First-principles data

Calculations on monoclinic CuAg₂InP₂O₈ (C2/m) with HSE yield an atomic volume of 12.4 Å^3/atom.

With BEEF-vdW, we obtain for orthorhombic MnCoCuNi (Pmmm) a net magnetic moment μ of 1.41 Bohr magnetons per atom.

Calculations on cubic TiPdNiAl (F4̄3m) with EAM (force field) yield a lowest optical phonon frequency at Γ (imaginary shown as negative) of 139.4 cm⁻¹.

Calculations on Zn substituting for Al in Ce3AlC (Pm-3m) (1 in 8) with GGA-PBEsol yield a density of states within about 0.4 eV of the Fermi energy of 2.932 states/eV per atom, a spin polarisation of the electronic states near the Fermi level of 21.63 % and a largest on-site spin moment of 0.277 μB.

Calculations on tetragonal SrAl₃Si (I4mm) with HSEsol yield a density of states within about 0.4 eV of the Fermi energy of 0.311 states/eV per atom.

Calculations on the (112̄0) face of rhombohedral Sr₂CuSi (R3m) (film 10.4 angstroms in thickness) with MS-B86bl yield a density of states within about 0.2 eV of the Fermi energy of 0.645 states/eV per atom.

Calculations on the (1 0 0) face of monoclinic BaInGa₂Ge (C2) (film 9.7 angstroms in thickness) with HSE yield a calculated Eg of 0.00 eV.

With GGA-PBEsol, we obtain for a neutral Sb vacancy (site 1 of 3) in InGa4P2Sb3 (R3m) (30-atom cell, from the pure elements) a defect formation enthalpy ΔHf of 2.69 eV.

Calculations on In2GaBP4 (Pm) with evGW0@PBEsol yield a calculated largest energy gap near the Fermi level of 0.794 eV and a calculated occupied-unoccupied gap of 0.794 eV.

With GAM, we obtain for a neutral tellurium self-interstitial in orthorhombic MgCdZn₄Te₆ (Pmm2) (supercell size: 24 atoms) a calculated largest energy gap near the Fermi level of 0.719 eV and a calculated occupied-unoccupied gap of 0.719 eV.

Calculations on the (0 1 0) face of monoclinic Sr₅N₂S₂ (C2/m) (film 9.7 angstroms in thickness) with HISS yield a calculated minimum direct band gap of 1.844 eV.

Calculations on the (101̄0) face of α2-Ti₃Al (film 4.9 angstroms in thickness) with GGA-PBEsol yield an E_vac − EF of 3.66 eV.

With GGA-PBEsol, we obtain for a neutral vacant barium site in tetragonal Ba₂GaBi₅ (I4mm) (supercell size: 32 atoms) a density of states within about 0.4 eV of the Fermi energy of 0.536 states/eV per atom.

As measured, Ce2Fe2O3S2 (I4/mmm) has a = 4.012, c = 17.689 Å (powder X-ray diffraction). With GGA-PBEsol, we obtain for tetragonal Ce₂Fe₂O₃S₂ (I4/mmm) a cell length a of 3.892 Å, a c of 16.21 Å, a ρ_calc of 6.817 g/cm3, an average nearest-neighbor distance of 2.233 Å and a shortest interatomic distance d_min of 1.946 Å.

Calculations on a neutral Zn-on-La antisite in LaCu2Zn2 (I4/mmm) (25-atom cell) with r²SCAN yield a mean outward NN displacement Δr around the defect of -0.043 Å and a max. displacement of host atoms of 0.211 Å.

Calculations on a chlorine substitutional on nitrogen (next to 3 Mo and 3 V) in trigonal V₃Mo₅N₈ (P3̄m1) (substituted fraction x = 1/16) with GGA-PBEsol yield a substitution energy of 3.08 eV.

Calculations on CrIr2Zn (P4/mmm) with r²SCAN yield a density of states within about 0.2 eV of the Fermi energy of 0.634 states/eV per atom and a mean carrier speed at the Fermi energy of 5.180 10⁵ m/s.

In the lab, Mn3B4 (Immm) shows a band gap of 0 eV (metallic, no gap). Calculations on orthorhombic Mn₃B₄ (Immm) with HSE03 yield a calculated Eg of 0.00 eV.

Calculations on a neutral aluminum antisite on the arsenic site in tetragonal ordered Ga₀.₂₅Al₀.₇₅P₀.₅As₀.₅ (P4̄m2) (relative to the pure elements, supercell of 32 atoms) with PET-OMat-S+D3(BJ) (machine-learned potential) yield a defect formation enthalpy ΔHf of 3.57 eV.

With r²SCAN+D3(BJ)-ATM, we obtain for the (101) surface of ZrTiAg (P4/nmm) (9.7 Å film) a γ_surf of 2.08 J/m2.

Calculations on the (0 0 1) face of monoclinic ordered In₀.₅Ga₀.₅S (C2/c) (film 11.9 angstroms in thickness) with MGGAC yield an E_vac − E_VBM of 5.20 eV.

Calculations on an iron substitutional on rhodium in tetragonal YbRh₂Si₂ (I4/mmm) (substituted fraction x = 1/10) with HSE (remark: doubtful) yield a density of states within about 0.4 eV of the Fermi energy of 0.295 states/eV per atom.

Calculations on a neutral V vacancy (site 2 of 4) in V8GaC4 (P-1) (26-atom cell, from the pure elements) with HSE (remark: doubtful: it includes the strain energy of another functional's geometry) yield a defect formation enthalpy ΔHf of 3.67 eV.

Calculations on the (1 0 0) face of tetragonal SrRhGe₃ (I4mm) (film 6.6 angstroms in thickness) with r²SCAN+SOC yield an E_vac − EF of 3.77 eV.